{"compound": "AlTiZr2", "space_group": "R-3m, No. 166", "method": "DFT-PBE", "atomic volume [Å³/atom]": 20}
{"compound": "B2 MgAg", "space_group": "Pm-3m", "method": "optB88-vdW", "atomic volume [Å³/atom]": 18, "experimental value": "volume 16.85 Å³/atom (diffraction)"}
{"compound": "fluorite-type lanthanum dihydride", "space_group": "Fm-3m, No. 225", "system": "uniaxially strained by -0.75% along [001]", "method": "PET-OMAD-S (machine-learned potential)", "atomic volume [Å³/atom]": 15, "experimental value": "unstrained LaH2 (Fm-3m): volume 15.17 Å³/atom (diffraction)"}
{"compound": "TaNbN2", "space_group": "Cm", "method": "DFT-PBEsol", "atomic volume [Å³/atom]": 11}
{"compound": "Hf2IPSn2", "space_group": "P4mm, No. 99", "method": "PET-OMat-S (machine-learned potential)", "atomic volume [Å³/atom]": 23}
{"compound": "D022 Ni3V", "space_group": "I4/mmm, No. 139", "system": "uniaxially strained by +1% along [001]", "method": "MEAM (force field)", "atomic volume [Å³/atom]": 12, "experimental value": "unstrained Ni3V (I4/mmm): volume 11.31 Å³/atom (diffraction)"}
{"compound": "Al2NiTi", "space_group": "Pmc21, No. 26", "system": "under biaxial strain of +1% in the (100) plane", "method": "PET-MAD-S 1.6 (machine-learned potential)", "atomic volume [Å³/atom]": 14}
{"compound": "Al3Ga2N3Sb2", "space_group": "R3m, No. 160", "method": "DFT-PBE", "atomic volume [Å³/atom]": 17}
{"compound": "CCrNTi", "space_group": "R3m, No. 160", "method": "DFT-PBEsol", "remark": "not the ground state", "atomic volume [Å³/atom]": 9}
{"compound": "omega-titanium", "method": "DFT (r2SCAN)", "atomic volume [Å³/atom]": 17, "experimental value": "Ti (P63/mmc): volume 17.66 Å³/atom (diffraction)"}
{"compound": "rhombohedral BiAlO3", "space_group": "R3c", "system": "at 5 GPa", "method": "DFT-PBE", "atomic volume [Å³/atom]": 11}
{"compound": "Bi2O2Se (bismuth oxyselenide)", "space_group": "I4/mmm, No. 139", "system": "under 1.5 GPa pressure", "method": "MACE-MPA-0 (machine-learned potential)", "atomic volume [Å³/atom]": 19, "experimental value": "Bi2O2Se (I4/mmm) at ambient pressure: volume 18.49 Å³/atom (diffraction)"}
{"compound": "AsGa2Sb", "space_group": "P-4m2, No. 115", "system": "under 0.5 GPa pressure", "method": "PBE+D4", "atomic volume [Å³/atom]": 26}
{"compound": "Fe3Ge6HfMn3", "space_group": "P2, No. 3", "system": "uniaxially strained by -2% along [100]", "method": "DFT-PBEsol", "atomic volume [Å³/atom]": 13}
{"compound": "Nb5Te4", "space_group": "I4/m, No. 87", "method": "DFT-PBEsol", "atomic volume [Å³/atom]": 21, "experimental value": "volume 21.63 Å³/atom (diffraction)"}
{"compound": "F2OP2Sr2Ti2", "space_group": "I4/mmm, No. 139", "method": "BLYP", "atomic volume [Å³/atom]": 18}